Simulation summary

Compound & Symmetry & Case & Functional & Remark & Result & expt. \\
\hline
Mg4SSe2Te(201) slab & P-4m2, #115 & - & DFT (r2SCAN) & - & surface energy 0.60 J/m2 & - \\
GeMgP2 & I-42d, #122 & - & DD-r2SCANH with spin-orbit coupling & - & calculated band gap 2.28 eV & GeMgP2 (sphalerite, F-43m): band gap = 2.0 eV \\
kesterite-type Ag2GeSe4Zn & - & - & the study of doping limits (r2SCAN+rVV10, against HSE06's band edges) & - & n-type doping limit below the conduction-band bottom 0.38 eV; p-type doping limit above the valence-band top 0.13 eV & - \\
CsO8V3 & P21/m, #11 & - & DD-RSH-CAM with spin-orbit coupling & - & calculated excess of the least direct gap over the band gap by DD-RSH-CAM 0.15 eV & - \\
DyVO4 & I41/amd & - & DFT (r2SCAN) & - & volume 13.3 Å³/atom & volume = 13.42 Å³/atom (diffraction) \\
Ca2Ge3La3 & P63/mcm, #193 & - & DFT (r2SCAN) & - & largest atomic moment 0.07 μB; magnetisation 0.00 T; size of the spin polarisation at Fermi level 0.00 % & - \\
Ti3AlC4 & Pm-3m & - & DFT (r2SCAN) & - & shear modulus 155 GPa; Young's modulus 385 GPa & - \\
T2-Al2C2Mg & - & - & HSE06 with spin-orbit coupling where it matters, at 300 K & - & density-of-states mass of the electrons in HSE06 1.24 mₑ & - \\
BaAg2Te2 & Pnma & - & DFT (r2SCAN) & - & density 6.65 g/cm³; energy above competing phases -21 meV/atom; cohesive energy 3.39 eV/atom & - \\
Br3OPa & C2/m, #12 & - & hybrid DFT (HSE06) & - & calculated least direct gap 3.13 eV & - \\
chalcopyrite P2SnZn & - & - & evGW0 & - & calculated band gap 1.75 eV & band gap = 1.45 eV (chalcopyrite) \\
As3Cd2PSi2 & C2, #5 & - & DFT (r2SCAN) & - & electronic permittivity by r2SCAN 10.88 & - \\
OsSi2Th2 & C2/m, #12 & - & r2SCAN+rVV10 & - & volume 21.5 Å³/atom & - \\
B2Ni5(11-1) slab & C2/c, #15 & spin polarization neglected & DFT (PBEsol) & - & work function 4.96 eV & - \\
BiGaSn2 & R3m, #160 & - & DFT (r2SCAN) & - & energy of formation 0.01 eV/atom & - \\
PrNi2GeP & P4/nmm & - & DFT (r2SCAN) & 4f moments left out & net moment 0.00 μB/atom & - \\
CaMgSi & Pnma & - & DFT (PBEsol) & - & energy of formation -0.47 eV/atom & - \\
Fe53Ni & R32, #155 & - & DFT (r2SCAN) & - & volume 12.2 Å³/atom & - \\
Na2ICl & R-3m & - & r2SCAN+rVV10 & - & bulk modulus 23 GPa & - \\
In2Pd2Sc(11-20) slab & P-3m1, #164 & - & DFT (r2SCAN) & - & surface energy 1.19 J/m2 & - \\
Ca2Pd9As3 & C2/c & interstitial Co & DFT (r2SCAN) & with the framework broken & binding energy of one added Co atom -1.20 eV & - \\
delafossite AgO2Sc & R-3m, #166 & - & hybrid DFT (HSE06) & - & least vertical distance from the electrons' band to the next, near its edge, in HSE06, up to 5 eV 2.35 eV & - \\
LaGe & Pnma & (001) surface & RPBE & - & adsorption energy of N by RPBE -1.22 eV & - \\
AlCo2Fe2(01-15) slab & R-3m, #166 & - & PET-MAD, on structures that it relaxed and DFT didn't & on (01−15), O next to Fe, H to Co and Fe & energy of H2O's fragments side by side by a learned potential, which relaxed the structures -1.52 eV & - \\
Sr11Cd6Sb12 & C2/m & - & DFT (r2SCAN) & - & volume 32.8 Å³/atom & volume = 32.08 Å³/atom (diffraction) \\
Mn3O8V2(130) slab & Cmce, #64 & - & r2SCAN+U+rVV10 & about 0.4 eV less on a face of like energy & semilocal electron affinity 4.70 eV; semilocal ionisation energy 6.65 eV & - \\
Co3NZn & Pm-3m, #221 & - & DFT (r2SCAN) & - & bulk modulus 218 GPa & - \\
Cl4Mo3S7 & P21/c, #14 & - & r2SCAN+rVV10 & - & bulk modulus 19 GPa & - \\
Cu2MgSe4Sn & I-4, #82 & - & hybrid DFT (HSE06) & - & calculated least direct gap 1.10 eV; calculated band gap with spin-orbit coupling 1.03 eV; density 5.01 g/cm³; energy above competing phases -2 meV/atom & Cu2MgSe4Sn (tetragonal, I-42m): density = 5.188 g/cm³ (polycrystal, directly measured) \\
AlNi6Si & P4/mmm, #123 & - & DFT (r2SCAN) & - & bulk modulus 220 GPa & - \\
Ba5InIr4O18 & P1, #1 & - & DFT (r2SCAN) & the magnetic order is undecided & largest atomic moment 0.97 μB; magnetisation 0.03 T; lead of parallel spins over the best other order -65 meV per magnetic atom & - \\
CdInGaTe4 & I-4 & - & DFT (r2SCAN) & - & volume 34.3 Å³/atom & - \\